Simulation summary

Within PBE+U, Mn7 O12 Zn1 (No. 148) is found to have a cell volume per atom of 10.4 Å³ per atom.
Within rVV10, Cd1 Cl4 Ni1 (No. 12) is found to have a softest optical mode frequency at q = 0 (negative if unstable) of 73.57 cm-1.
Within DFT (LDA), NbWTe4 (P-6m2) is found to have an electronic DOS in a window of about ±0.2 eV centered on the Fermi energy of 0.558 states/eV per atom.
TaW (Cmmm) (-1.5% uniaxial strain along [010]) was studied in DFT-r2SCAN, where its softest optical mode frequency at q = 0 (negative if unstable) equals 139.2 cm-1.
Ni3Au (Imm2) (+1% biaxial strain in the (010) plane) was studied in DFT (LDA), where its electronic DOS in a window of about ±0.2 eV centered on the Fermi energy equals 1.774 states/eV per atom, its mean carrier speed at the Fermi energy equals 1.659 10⁵ m/s, its degree of spin polarisation around EF equals -75.98 % and its largest local magnetic moment (spin contribution) equals 0.533 μ_B.
trigonal Ge₂Sb₂Te₅ was studied in rVV10 (remark: without LO-TO splitting), where its top zone-centre optical mode equals 158 cm-1. As measured, Ge2Sb2Te5 (alloy, P-3m1) has a highest zone-centre phonon of 173.4 cm⁻¹ (Raman scattering at 633 nm).
Within DFT-PBE, Cs2TlBiI6 (Fm-3m) is found to have a density of 4.501 g/cm3, an average nearest-neighbor distance ⟨dNN⟩ of 3.407 Å, a lattice constant a of 12.86 Å and an avg. NN distance at the I site (2 neighbors) of 3.214 Å.
PdNi7Si8 (Cm) was studied in DFT-PBEsol, where its formation energy equals -0.58 eV/atom.
Within SCAN, Ge1 Pt1 Si1 Ti1 (No. 31) (uniaxial strain ε = +3% along [100]) (remark: doubtful: the average over energy may be far from the value at the Fermi level itself, and can even change the other way) is found to have an electronic DOS in a window of about ±0.2 eV centered on the Fermi energy of 0.331 states/eV per atom.
CuAu-ordered GaAlN₂ (+1% biaxial strain parallel to (001)) was studied in GW (G0W0@PBE), where its calculated lowest direct bandgap equals 4.036 eV.
Within PET-OMat-S (machine-learned potential), Ni1 W1 (No. 166) is found to have a cell volume per atom of 13.8 Å³ per atom.
Within MACE-MPA-0 (machine-learned potential), Bi1 Co1 O2 S1 (No. 99) is found to have a C44 of 12.75 GPa, a Poisson's ratio from the Hill-averaged bulk and shear moduli of 0.322, an aggregate compressional wave velocity VP of 3.796 km s⁻¹, a shear sound speed (polycrystalline) of 1.945 km s⁻¹ and an elastic-constant Debye temperature TD of 257.5 K.